Computed values

Within optB86b-vdW, Sc3CrO6 (space group R-3) is found to have a volume of 11.3 Å³ per atom.
Within r²SCAN+D3, rutile germanium dioxide (space group P4_2/mnm) is found to have a volume of 9.2 Å³ per atom. Experiment gives GeO2 (P42/mnm) a volume of 9.23 Å³/atom (diffraction).